Crystal & Symmetry & Case & experimental value & Theory & Remark & Result \\
\hline
Nb$_{8}$V$_{2}$Mo & - & (100) surface slab, film thickness ~8 Å, plane indexed on the ordered lattice & - & optB88-vdW & - & density of states N(E) averaged over approximately E$_{F}$ ± 0.2 eV 1.347 states/eV per atom \\
LaPdAuAg(11$\bar{2}$0) slab & No. 160 & 6.9-Å-thick slab & - & GGA-PBEsol & - & vacuum work function 3.97 eV \\
Fe$_{2}$Co$_{2}$Al & No. 166 & - & - & GGA-PBEsol & - & cell volume per atom 11.1 A^3/atom \\
CaZrIr2 & P4/mmm & neutral Ca vacancy, 32-atom cell & - & MVS & - & density of states N(E) averaged over approximately E$_{F}$ ± 0.4 eV 0.362 states/eV per atom \\
Cd$_{7}$S$_{3}$SeTe$_{3}$ & No. 160 & - & - & r²SCAN & - & lattice constant a 4.385 Å; lattice constant c 75.36 Å \\
alpha-ThCl$_{4}$(110) slab & - & 9.1-Å-thick slab & - & HISS+SOC & doubtful: it includes the strain energy of another functional's geometry & E$_{surf}$ 0.18 J/m2 \\
cubic MgO$_{2}$ & - & substitutional Br on the Mg site, 1-in-8 replacement & MgO2 (Pa-3): optical gap = 4.41 eV (nanostructure, UV-Vis absorption) & DD-RSH-CAM & doubtful & calculated width of the largest electronic gap close to E$_{F}$ 3.382 eV \\
USbBi & No. 129 & - & - & r²SCAN & doubtful: the cells may be in different spin or electronic states, so their differences needn't come from the stated change & density of states N(E) averaged over approximately E$_{F}$ ± 0.4 eV 0.944 states/eV per atom; spin polarization P close to the Fermi level 60.23 %; largest local magnetic moment (spin contribution) 2.147 μ_B \\
MgNi$_{5}$Te$_{6}$ & No. 162 & - & - & MACE-MPA-0 (machine-learned potential) & - & E$_{form}$ -0.22 eV per atom \\
BaMg$_{6}$Ag$_{2}$ & No. 123 & neutral Ag vacancy defect, 36-atom supercell & - & GGA-PBEsol & - & density of states N(E) averaged over approximately E$_{F}$ ± 0.4 eV 0.507 states/eV per atom \\
CV$_{2}$ & No. 164 & substitutional Zr on the vanadium site, 1-in-18 replacement & - & GGA-PBEsol & - & density of states N(E) averaged over approximately E$_{F}$ ± 0.4 eV 0.664 states/eV per atom \\
Ti$_{2}$NbMoC$_{4}$(11$\bar{2}$0) slab & No. 166 & 6.1-Å-thick slab & - & HSE & - & vacuum work function 3.95 eV \\